First-principles data

When the (11-20) surface of InAl3P3Sb [R3m] (4.1 Å film) is calculated with DFT-r2SCAN, the ionization potential is 5.8 eV.
When the (110) face of AlNiRhMn [F-43m] (8.3 Å film) is calculated with TM (remark: doubtful: it includes the strain energy of another functional's geometry), the surface energy is 2.3 J/m².
We ran DFT-PBEsol on the (11-20) face of BeNaP [P6_3/mmc] (3.7 Å film) and found that its surface energy is 0.9 J/m².
When AlAg4Au [Cmmm] is calculated with HSEsol, the density of states within about 0.4 eV of the Fermi level is 0.253 states/eV per atom.
When the (110) surface of TiIrZnGa [F-43m] (8.6 Å film) is calculated with DFT-r2SCAN, the surface energy is 1.6 J/m².
When the (110) face of Al2VTi [P4/mmm] (7.7 Å film) is calculated with DFT-PBEsol, the surface energy is 1.9 J/m².
When a substitutional Hf impurity at the Ti site (Hf_Ti) in Pd9FeTi2 [P4/mmm] (1 in 8) is calculated with DFT-r2SCAN, the lattice constant a is 3.892 Å, the lattice constant c is 11.68 Å, the mean distance from the doped site to its 12 nearest neighbours is 2.782 Å and the change in volume per atom is 0.602 %.
We ran vdW-DF2 on a substitutional Ga impurity at the Al site (Ga_Al) (site 3 of 3) in Al5Ni4Ru [P4/mmm] (1 in 20) and found that its density of states within about 0.4 eV of the Fermi level is 0.480 states/eV per atom.
When a (100)-cut slab of ZnAu2MgBa (about 9 Å thick) is calculated with WC, the work function is 2.8 eV.
When Ca4Bi2AsPO12 [Cm] is calculated with OFR2, the energy of mixing from Ca2BiAsO6 and Ca2BiPO6 in the Cmc21 structure is 1.099 meV/atom.
We ran DFT-r2SCAN on the (110) face of Ag5ZrMg4 [P4/mmm] (6.8 Å film) and found that its surface energy is 1.0 J/m².
When the (11-20) face of ordered Mg0.25Cd0.5Zn0.25Se [P3m1] (8.4 Å film) is calculated with DFT-HSE06, the theoretical band gap is 2.8 eV.
When the (010) surface of CuHgInTe3 [Cm] (11.1 Å film) is calculated with DFT-HSE06, the theoretical smallest direct gap is 1.331 eV.
We ran EV93 on the (110) surface of Sc5MnCu4 [P4/mmm] (9.0 Å film) and found that its net moment is 0.2 μB per atom.
When a sheet of ZrSn2S5Se [Cm] (2 layers) is calculated with r2SCAN+D3(BJ), the ionization potential is 6.4 eV.
We ran DFT-PBEsol on the (001) face of CuMn2As2O8 [P-1] (12.3 Å film) and found that its work function is 5.4 eV.
When PtEuGe3 [I4mm] is calculated with DFT-HSE06, the net moment is 1.4 μB per atom. Measurements on it find a saturation moment per atom of 1.3 μB (BaNiSn3-type tetragonal, single crystal, in a saturating field, 1.85 K, magnetisation).
When neutral H at an interstitial site (H_i) in PtNiLa2O6 [C2/m] (30-atom cell) is calculated with HSEsol (remark: not the ground state), the theoretical widest gap near the Fermi level is 1.960 eV, the theoretical gap between filled and empty levels is 1.960 eV, the net spin moment of the cell is 5 μB and the largest spin moment on one atom is 1.700 μB.
We ran DFT-r2SCAN on ordered PtSe1.5Te0.5 [C2/m] and found that its density of states within about 0.4 eV of the Fermi level is 0.275 states/eV per atom.
We ran DFT-PBEsol on Cd substituting for Ga in Pt5GaP [P4/mmm] (1 in 4) and found that its density of states within about 0.4 eV of the Fermi level is 0.255 states/eV per atom.
We ran DFT-r2SCAN on a (11-20)-cut slab of PtSrAs (about 11 Å thick (on the ordered crystal's own axes)) and found that its work function is 3.7 eV.
We ran DFT-HSE06 on a neutral Tl-on-K antisite defect (Tl_K) in TlK2Cl3 [Immm] (30-atom cell) and found that its theoretical widest gap near the Fermi level is 4.730 eV and its theoretical gap between filled and empty levels is 4.730 eV.
When the (010) surface of In5N2AsSb2 [Cm] (8.0 Å film) is calculated with DFT-HSE06, the theoretical band gap is 1.0 eV.
We ran DFT (LDA) on GaInBa2O5 [Cm] (remark: doubtful: it includes the strain energy of another functional's geometry) and found that its energy of formation is -2.4 eV per atom.
When AgCuSi4P6 [Cm] is calculated with SOGGA, the energy of formation is -0.2 eV per atom.
When Zn substituting for Si (next to 6 Hf and 2 Si) in HfSi2 [C2/c] (1 in 20) is calculated with OFR2, the density of states within about 0.4 eV of the Fermi level is 0.212 states/eV per atom.
We ran DFT-r2SCAN on the (10-10) face of ordered CaCu2Si0.5Ge0.5 [P-3m1] (3.5 Å film) and found that its theoretical band gap is 0.0 eV.
When a substitutional Sn impurity at the Pd site (Sn_Pd) in Pd3V [Pm-3m] (1 in 24) is calculated with DFT-HSE06 (remark: not the ground state), the density of states within about 0.4 eV of the Fermi level is 0.250 states/eV per atom, the spin polarisation near the Fermi level is 25.28 % and the largest spin moment on one atom is 2.048 μB.
When Rh2YCa [P4/mmm] is calculated with DFT-HSE06, the density of states within about 0.2 eV of the Fermi level is 0.328 states/eV per atom and the mean Fermi velocity is 7.529 10⁵ m/s.
We ran TM on ZnIrCrTi [F-43m] and found that its density of states within about 0.2 eV of the Fermi level is 0.228 states/eV per atom, its mean Fermi velocity is 2.213 10⁵ m/s, its spin polarisation near the Fermi level is -70.61 % and its largest spin moment on one atom is 2.910 μB.
When a sheet of In2Ga4Te3S3 is calculated with DFT-PBEsol (remark: doubtful), the ionization potential is 5.5 eV.
When a neutral Si-on-Au antisite defect (Si_Au) (site 1 of 3) in ZnAu4Sr2Si3 [P-4m2] (30-atom cell, from the pure elements) is calculated with DFT-r2SCAN, the defect formation energy is 0.8 eV.